Simulation summary

PET-MAD-S 1.6 (machine-learned potential) predicts that CsNaPo (space group P4/nmm) has a formation energy per atom of -1.1 eV atom⁻¹.

SCAN gives Pt<sub>4</sub>SSe<sub>3</sub> (space group P-1) (remark: doubtful: it includes the strain energy of another functional's geometry) a formation energy per atom of -0.4 eV atom⁻¹.

optB88-vdW predicts that C<sub>3</sub>Ge<sub>2</sub>Si<sub>4</sub>Sn (space group Imm2) (remark: doubtful: it includes the strain energy of another functional's geometry) has a formation energy per atom of 0.3 eV atom⁻¹.

r2SCAN gives Al<sub>2</sub>Ni<sub>2</sub>Se<sub>5</sub> (space group P-3m1) (remark: not the ground state; doubtful: it includes the strain energy of another functional's geometry) a formation energy per atom of -0.6 eV atom⁻¹.

SevenNet-0 (machine-learned potential) gives SnGeO2 (space group Pc) (remark: doubtful: it includes the strain energy of another functional's geometry) a formation energy per atom of -1.3 eV atom⁻¹.

HSE06 gives CaGa2As2O7 (space group R32) a formation energy per atom of -1.9 eV atom⁻¹.

PBEsol predicts that Cu<sub>4</sub>NbPt (space group F-43m) has a formation energy per atom of -0.2 eV atom⁻¹.

SevenNet-0 (machine-learned potential) predicts that ClHOSr (space group P6<sub>3</sub>mc) has a formation energy per atom of -2.2 eV atom⁻¹.

HSE06 gives Sc3RuAl3Sn2 (space group P-62m) (remark: doubtful: it includes the strain energy of another functional's geometry) a formation energy per atom of -0.7 eV atom⁻¹.

TM predicts that CaLa<sub>2</sub>O<sub>2</sub>RhS<sub>4</sub> (space group P-1) (remark: doubtful: it includes the strain energy of another functional's geometry) has a formation energy per atom of -2.0 eV atom⁻¹.

PBEsol gives AgCo<sub>14</sub>Rh (space group Cm) a formation energy per atom of 0.1 eV atom⁻¹.

PBEsol predicts that MgPt3 (space group Pm-3m) has a formation energy per atom of -0.6 eV atom⁻¹. In the lab, it shows a formation enthalpy of -178 kJ/mol (at 298 K, by solution calorimetry).

SCAN+rVV10 predicts that Cu<sub>2</sub>Ni<sub>3</sub>PdSn<sub>2</sub> (space group Pn-3m) (remark: doubtful: it includes the strain energy of another functional's geometry) has a formation energy per atom of -0.1 eV atom⁻¹.

HSE06 gives IrPdV<sub>14</sub> (space group Pm-3m) a formation energy per atom of -0.2 eV atom⁻¹.

rev-vdW-DF2 gives Se<sub>3</sub>Ti (space group P2<sub>1</sub>/m) a formation energy per atom of -0.9 eV atom⁻¹.

AM05 gives AgPd<sub>2</sub>Sb (space group Fm-3m) (remark: doubtful: it includes the strain energy of another functional's geometry) a formation energy per atom of -0.3 eV atom⁻¹.